First-principles data

compound  space group  case  theory  remark  result  measured
Co$_2$AuSn$_4$  R$\bar{3}$m, no. 166  at 10 GPa  GGA-PBEsol  -  theoretical energy band gap 0.00 eV  -
wurtzite GaP  P63mc  +1.12% shear strain between [1-100] and [11-20]  LMBJ  -  theoretical energy band gap 2.20 eV  GaP (P63mc): band gap 2.19 eV (nanostructure, film, 10 K, photoluminescence excitation)
Cs2CuAuC4  P4/mmm  -  r²SCAN  -  bulk modulus B$_0$ 31 GPa  -
Mg$_4$Sb$_2$N  I4/mmm, no. 139  -  GGA-PBEsol  -  elastic constant C$_{33}$ 122.5 GPa; elastic constant C$_{44}$ 6.92 GPa; Poisson's ratio (Hill) 0.368; longitudinal sound speed in the polycrystalline material 4.585 km s⁻¹; polycrystalline transverse sound velocity 2.092 km s⁻¹; Debye temperature from elastic constants 262.3 K  -
Ru$_3$Cu$_2$  R$\bar{3}$m, no. 166  -  SevenNet-l3i5 (machine-learned potential)  -  elastic constant C$_{44}$ 32.93 GPa; Poisson's ratio (Hill) 0.381; longitudinal sound speed in the polycrystalline material 5.102 km s⁻¹; polycrystalline transverse sound velocity 2.237 km s⁻¹; Debye temperature from elastic constants 315.1 K  -
TaMnNi6  P4/mmm  -  GGA-PBEsol  -  net magnetization 0.54 μ_B/atom  -
HfZrCo2Ni2Zn2  P-4m2  -  WC  -  density of states N(E) averaged over approximately E$_F$ ± 0.2 eV 0.758 states/eV per atom  -
CuNi$_3$S$_4$  P$\bar{4}$3m, no. 215  -  GGA-PBEsol  -  volume 15.5 A^3/atom  -
Na$_6$H$_2$ClF$_3$  Cm, no. 8  -  HSE06  -  volume 14.7 A^3/atom  -
AuBa2N  #63  +2% biaxial strain in the (001) plane  MACE-MPA-0 (machine-learned potential)  -  volume 29.3 A^3/atom  -
SnPt$_3$S$_8$  C2/m, no. 12  +1.2% biaxial strain in the (100) plane  r2SCAN+rVV10  -  theoretical lowest direct band-gap energy E$_{dir}$ 1.119 eV  -
TaV$_5$Rh$_2$  P$\bar{4}$m2, no. 115  +2% biaxial strain in the (001) plane, other dimensions held  r²SCAN  -  nearest-neighbor distance averaged over all atoms 2.501 Å; shortest center-to-vertex distance in the Rh coordination polyhedron 2.701 Å; d$_{max}$ from Rh to its first coordination shell 2.762 Å  -
Zr$_3$Mn$_2$Pd  P4/mmm, no. 123  -  r²SCAN  doubtful  lattice constant c 9.721 Å  -
cubic perovskite TlNiF3  Pm-3m  -  TM  not the ground state  formation enthalpy -1.91 eV/atom  -
Kr  Fm-3m  -  PET-OMat-S+D3(BJ) (machine-learned potential)  -  volume 51.9 A^3/atom  -
ScFeC$_2$  Amm2, no. 38  -  r²SCAN  -  net magnetization 0.40 μ_B/atom  -
ordered Cd$_{0.75}$Zn$_{0.25}$S  R$\bar{3}$m, no. 166  -  PBEsol+D3  doubtful: the gap is so narrow that the bands may be crossed or inverted  theoretical lowest direct band-gap energy E$_{dir}$ 0.107 eV  -
B$_2$PN  Cmm2, no. 35  Pmm2 order with 67% unlike pairs  HSE06  doubtful: it includes the strain energy of another functional's geometry  energy difference ΔE with respect to the Amm2 ordered configuration 6.130 meV/atom  -
C$_{12}$H$_{12}$S$_4$  P2$_1$/c, no. 14  -  rVV10  doubtful: the cell isn't fully relaxed  electron band mass 2.79 m_0  -
VSTe  P2/m, no. 10  -  GGA-PBEsol  -  net magnetization 0.22 μ_B/atom  -
MgMnPt$_2$N  P4/mmm, no. 123  -  GGA-PBEsol  not the ground state; doubtful  net magnetization 0.59 μ_B/atom  -
ordered Cr$_3$Sn$_{0.5}$Si$_{0.5}$  P$\bar{3}$, no. 147  -  r²SCAN  doubtful  density ρ 7.703 g cm⁻³; nearest-neighbor distance averaged over all atoms 2.320 Å  -
Fe$_2$PtCoNi$_4$  P4/mmm, no. 123  -  GGA-PBEsol  without LO-TO splitting  ω$_{max}$(Γ) 268 1/cm  -
CdLaAu$_2$Zn$_2$  P$\bar{3}$m1, no. 164  -  r²SCAN  -  density of states N(E) averaged over approximately E$_F$ ± 0.2 eV 0.503 states/eV per atom  -